Simulation summary

| Formula | Space group | Case | Theory | Remark | Result | expt. |
|---|---|---|---|---|---|---|
| L10 TiGa | - | +1.2% (001) biaxial strain | PBEsol | doubtful | ε_⊥ (normal to the (001) plane) -1.103 % | - |
| tetragonal WMoAgAl5 | P4/mmm | +3.6% biaxial strain in (100), no Poisson relaxation | LDA | - | DOS within ~0.2 eV of E_F 0.217 states/eV per atom; elastic strain energy 38.36 meV atom⁻¹; average in-plane normal stress (+ tensile, − compressive) 10.56 GPa | - |
| trigonal ZrTi2N3 | P-3m1 | - | rev-vdW-DF2 | - | DOS within ~0.2 eV of E_F 0.367 states/eV per atom | - |
| SrLa | Pm-3m | - | PBEsol | - | E_form 0.2 eV per atom | - |
| Al8Te2Se5S | - | 2D sheet | PBE+D3(BJ) | - | VBM depth below vacuum 5.6 eV | - |
| monoclinic Na2NiP2O7 | C2/c | - | PBE+U | - | E_form -2.4 eV per atom | - |
| HgSiCSe | - | sheet, +3% biaxial strain in its plane | PBEsol+SOC | - | DOS within ~0.2 eV of E_F 0.386 states/eV per atom | - |
| trigonal MoNbSe2Te2 | P3m1 | - | LAK | - | DOS within ~0.2 eV of E_F 0.509 states/eV per atom | - |
| hexagonal Zr3Cu4Ge2 | P-62m | [1-100] axis strained uniaxially by +1% | PBEsol | - | atomic volume 16 Å³/atom | - |
| WNbS3Se | - | sheet, +1.5% uniaxial strain in its plane, at right angles to a shortest lattice vector | PET-OMat-S (machine-learned potential) | - | elastic strain energy 1.973 meV atom⁻¹; uniaxial membrane stress (negative in compression) 1.357 N/m | - |
| trigonal HfTaC | P3m1 | - | PBE | without LO-TO splitting | highest phonon wavenumber at q = 0 (without LO–TO splitting) 594 1/cm | - |
| trigonal Y2Ge2Te5 | P-3m1 | - | r2SCAN | - | calculated direct band gap 0.982 eV | - |
| tetragonal rutile tin dioxide | - | +1.2% (110) biaxial strain | GW (G0W0 from PBE) | - | calculated direct band gap 1.982 eV | unstrained SnO2 (P42/mnm): band gap = 3.59 eV |
| tetragonal Cd2SeTe | P-4m2 | - | PBE | - | E_form -0.5 eV per atom | - |
| tetragonal Cu3Al | P4/mmm | [001] axis strained uniaxially by -4.5% | PBEsol | doubtful | elastic strain energy 1.507 meV atom⁻¹ | - |
| rhombohedral CoPd | R-3m | [0001] axis strained uniaxially by -1% | RPBE | - | net magnetic moment μ 1.1 Bohr magnetons per atom | unstrained CoPd (phase not stated): saturation moment per atom = 1.16 μB |
| tetragonal CrMoO6 | P4mm | - | PBE | doubtful: it relaxed to a cell whose proportions differ from the given one's by over 8% | E_form -1.6 eV per atom | - |
| pyrophanite (manganese titanate) | - | - | HSE06 | - | calculated direct band gap 3.191 eV; max. atomic spin moment m_s 4.493 Bohr magnetons | ordered moment = 4.55 μB (I, for Mn, neutron diffraction) |
| orthorhombic ZrTa2Si6 | C222 | - | r2SCAN | - | atomic volume 15 Å³/atom | - |
| KLaZrTiO6 | I-4 | - | HSE03 | - | calculated direct band gap 3.859 eV | - |
| trigonal Mg2SnS3 | P-3m1 | - | PET-OMat-S (machine-learned potential) | - | arithmetic mean of the Voigt and Reuss shear moduli 39.50 GPa; polycrystalline Young's modulus (Hill) 98.32 GPa; elastic stiffness coefficient c11 110.9 GPa; elastic stiffness coefficient c12 37.90 GPa; elastic stiffness coefficient c13 40.08 GPa; elastic stiffness coefficient c33 120.6 GPa | - |
| monoclinic Ga5AlAs6 | Cm | +1.5% biaxial strain in (001), no Poisson relaxation | PBE | - | elastic strain energy 5.089 meV atom⁻¹; average in-plane normal stress (+ tensile, − compressive) 2.213 GPa | - |
| orthorhombic perovskite cadmium hafnate | - | - | PET-OMat-S (machine-learned potential) | - | atomic volume 13 Å³/atom | - |
| InGa3P2Sb2 | R3m | - | LDA | - | calculated electronic band gap 0.0 eV | - |
| monoclinic MgSn2GeO4 | Cm | pressure: 1 GPa | rev-vdW-DF2 | - | hole effective mass (harmonic mean over directions) 2.254 m_0 | - |
| cubic SrCaRu2O6 | Fm-3m | - | PET-OMat-S (machine-learned potential) | - | atomic volume 12 Å³/atom | - |
| Mg2Cu | P6222 | - | PBEsol | - | atomic volume 18 Å³/atom | Mg2Cu (Fddd): volume = 18.22 Å³/atom (diffraction) |
| WMoSe2Te2 | P-6m2 | - | rev-vdW-DF2 | - | lowest optical-branch frequency at the BZ center (negative for an imaginary mode) 23.97 1/cm | - |
| trigonal CdZnS2 | P3m1 | constrained to the CdZnSe2 lattice | MACE-MPA-0 (machine-learned potential) | - | K_0 25 GPa | - |
| rhombohedral SbB5N6 | R32 | - | PBEsol | doubtful: it includes the strain energy of another functional's geometry | E_form -0.5 eV per atom | - |
| cubic Sr2InVO6 | Fm-3m | - | PBEsol | - | atomic volume 13 Å³/atom | - |
| orthorhombic Pb4Bi2PN | Amm2 | - | r²SCAN+SOC | doubtful: it includes the strain energy of another functional's geometry | E_form 0.3 eV per atom | - |